Computed values

Ca2Au4InAl3 [P-4m2], neutral Al vacancy (5-fold site), 30-atom cell, from the pure elements
functional: HSE06 hybrid DFT
remark: doubtful: it includes the strain energy of another functional's geometry
ΔE$_f$: 1.26 eV

Sr$_4$PSe$_2$ [Cmcm], Te-for-P substitution (Te$_{P}$), site fraction 1/6
functional: r²SCAN+SOC
remark: doubtful: it includes the strain energy of another functional's geometry
substitution energy: -0.55 eV

TiAu$_4$ [I4/m], (100) surface plane, thickness t = 12.9 Å
functional: r2SCAN meta-GGA
computed band gap: 0.00 eV

ilmenite-type LiNbO$_3$, Sb-for-Nb substitution (Sb$_{Nb}$), site fraction 1/8
functional: GW (G₀W₀@HSE06)
computed largest spacing between adjacent energy levels near the Fermi level: 6.043 eV
computed gap between the highest occupied and lowest unoccupied levels: 6.043 eV
observed: undoped LiNbO3 (trigonal, R3c): band gap = 4.0 eV

RuAl$_2$ [I4/mmm]
functional: DFT (PBEsol)
volume per atom: 13.7 Å^3/atom

NaCl-type CdSe, Sn-for-Se substitution (Sn$_{Se}$), site fraction 1/16
functional: DFT (PBEsol)
remark: doubtful: the average over energy may be far from the value at the Fermi level itself, and can even change the other way
density of states within about 0.4 eV of the Fermi energy: 0.276 states/eV per atom

SrAuBi$_2$ [P4/nmm], (100) surface plane, thickness t = 4.7 Å
functional: r2SCAN meta-GGA
E$_{vac}$ − E$_F$: 3.78 eV

MgBiS$_2$Br, (100)-oriented film, ~13 Å thick, indexed on the ordered crystal's axes, outermost Bi replaced by La
functional: HISS
computed minimum direct energy gap: 2.414 eV

Mg$_3$Ga [R-3m], neutral Ga vacancy (V$_{Ga}$) (site 2 of 2), calculated in a cell of 32 atoms
functional: r2SCAN meta-GGA
density of states within about 0.4 eV of the Fermi energy: 0.350 states/eV per atom

RhPdBi4 [P4/mmm], (101) surface, 11.6 Å film
functional: DFT (PBEsol)
E$_{vac}$ − E$_F$: 4.20 eV

Sr$_4$Ca$_6$Pd$_3$Ir [P1]
functional: r2SCAN meta-GGA
average distance from Pd to its 9 nearest neighbors: 3.285 angstrom

1T-CrTe2 [P-3m1]
functional: rev-vdW-DF2
total magnetic moment per atom: 0.80 Bohr magnetons per atom
observed: saturation moment per atom = 0.7 μB (magnetisation)